Computed values

According to rVV10, Pb2AgLiS3 [No. 8] has a theoretical band gap of 0.36 eV.
According to HSE06+D3(BJ), Bi2Sb4Se9 [No. 2] has a theoretical band gap of 0.49 eV.
At the B3LYP level, CdHg2S2Se [C2] shows a theoretical band gap of 2.06 eV.
At the SOGGA level, C8H20Cu2I2N4S4 [No. 2] shows a theoretical band gap of 2.02 eV.
At the DFT (PBEsol) level, Nb6Mg3O11 [No. 164] shows a theoretical band gap of 0.16 eV.
According to HSE12+SOC, Zr3Ta5N6 [C2/m] (on the lattice of Ta5Nb3N6) has a theoretical band gap of 0.00 eV.
At the HSEsol level, CoMnB2 [No. 26] shows a theoretical band gap of 0.00 eV.
At the r2SCAN+SOC level, Ti2Sb [No. 194] shows a theoretical band gap of 0.00 eV.
According to B3PW91, MgY2Se4 [Ama2] has a theoretical band gap of 3.44 eV.
At the HSE06 hybrid DFT level, CdC2N2S2 [C2/c] (on the lattice of CaC2N2S2) shows a theoretical band gap of 2.71 eV.
At the HSE06 hybrid DFT level, ordered Cd0.25Zn0.75Se [No. 121] shows a theoretical band gap of 2.06 eV. When Cd0.25Zn0.75Se (alloy, F-43m) is measured, the band gap is 2.46 eV (film, 15 K, photoluminescence).
According to evGW0@r2SCAN, Pb4Sr2O4BrCl3 [No. 1] has a theoretical band gap of 3.64 eV.